| compound | space group | method | magnetization M [μB per atom] | experimental value |
|---|---|---|---|---|
| CrB-type AlHf | - | r2SCAN | 0.00 | - |
| BaC2O4F2 | Ccce | r2SCAN | 0.00 | - |
| Ba2CoWO6 | Fm-3m | r²SCAN+U | 0.00 | saturation moment per atom 0.21 μB (in a saturating field, 1.6 K, pulsed-field magnetization) |
| orthorhombic caesium lead bromide | - | r²SCAN+rVV10 | 0.00 | - |
| N₁₂P₅Sr₉ | C2/m | HSE06 | 0.00 | - |
| Fe₃O₆V | C2 | r²SCAN+U | 0.20 | - |
| AlCs₂LiSb₂ | Ibam | PBE | 0.00 | - |
| Ca₂Ge₂Hf₂O | I4/mmm | r2SCAN | 0.07 | - |
| CuHfIn | F4̄3m | PBE | 0.00 | - |
| BMg₄N₄Na | R3̄m | r2SCAN | 0.00 | - |
| MgPdPtAg | F-43m | r2SCAN | 0.00 | - |
| Ba₂NbO₆Rh | Cmcm | r2SCAN | 0.00 | - |